Calculated properties

formula, space group, system, theory, result, measured
MnCo4Ga5, P4/mmm, -, AM05, DOS near E_F (about ±0.2 eV) 0.484 states/eV per atom; electron spin polarization in an energy window around E_F -0.54 %; maximum site-projected spin moment 2.353 Bohr magnetons, -
C4Cl3CoO4Ge, R3, at 0.5 GPa, rev-vdW-DF2, CBM effective mass 2.22 m_e, -
Sb2Au2Sn, P3m1, -, r2SCAN meta-GGA, calculated bandgap 0.00 eV, -
CuAgGa2Se4, P1, -, r2SCAN meta-GGA, volume 23.6 Å³/atom, -
C7BrF4N, Pna21, at 3 GPa, DFT-LDA, calculated lowest direct bandgap 2.704 eV, -
SnGe3Te4, Pmmm, -, rSCAN, E_f -0.05 eV atom⁻¹, -
Fe2Pt3Pd2, C2/m, spins parallel, HSE06 hybrid DFT, calculated bandgap 0.00 eV, -
SnGeTe3, P-31m, -3% biaxial strain in the (0001) plane, r2SCAN+rVV10, volume 30.9 Å³/atom, -
PtAuSb2, P-3m1, -, WC, volume 22.1 Å³/atom, -
2H-YCuO2, P63/mmc, -, TASK, median energy of optical transitions 8.250 eV, -
Hg2SnSiP4, Fmm2, -, GW (G₀W₀@HSE06), calculated bandgap 0.47 eV, -
Cd2SnSSe2, P-3m1, -, DFT-LDA, DOS near E_F (about ±0.2 eV) 0.122 states/eV per atom, -
In2GaAlS4, I-4, -, HSE06 hybrid DFT, volume 25.1 Å³/atom, -
C32H30O8S2, P-1, at 2 GPa, PET-OMAD-S+D3(BJ) (machine-learned potential), volume 8.2 Å³/atom, "C32H30O8S2 (P-1) at ambient pressure: volume = 9.78 Å³/atom (100 K, diffraction)"
Y2AsSb, P3m1, -, r2SCAN meta-GGA, calculated bandgap 0.00 eV, -
CuCrS2, P63/mmc, -, PBEsol+SOC, magnetization M 0.75 Bohr magnetons per atom, -
Cs2PbF2I4, I4/mmm, -, PET-MAD-S 1.6 (machine-learned potential), volume 40.6 Å³/atom, -
NbMnAl, P63/mmc, -, DFT-LDA, C13 94.50 GPa; C33 322.8 GPa; C44 46.82 GPa; maximum site-projected spin moment 2.050 Bohr magnetons; MAE per atom (> 0 for easy axis) 0.031 meV atom⁻¹; uniaxial magnetocrystalline anisotropy constant K_u (positive for easy axis) 0.346 MJ/m³, -
Mg2TaO3, P-3m1, -, SevenNet-0 (machine-learned potential), volume 10.0 Å³/atom, -
AgLi2IrH6, P-3m1, +0.5% biaxial strain in the (0001) plane, TASK, calculated bandgap 3.26 eV, -
Zr4S5Se2Te, P3m1, at 2 GPa, r2SCAN+D3(BJ), volume strain ε_V -5.155 %, -
BaSrRhGe, R3m, -, DFT-LDA, DOS near E_F (about ±0.2 eV) 0.896 states/eV per atom; mean Fermi velocity ⟨v_F⟩ 2.956 10⁵ m/s, -
FeAlPb, I4mm, -, DFT (PBEsol), E_f 0.27 eV atom⁻¹, -
PbHg4S5, I4/mmm, -, N12, E_f 0.02 eV atom⁻¹, -